First-principles data

PBEsol gives orthorhombic KNbO3 an atomic volume of 12.8 A^3/atom. In the lab, KNbO3 (Amm2) shows a volume of 12.94 Å³/atom (diffraction).
optB88-vdW predicts that RuAl2 in I4/mmm has an atomic volume of 14.3 A^3/atom.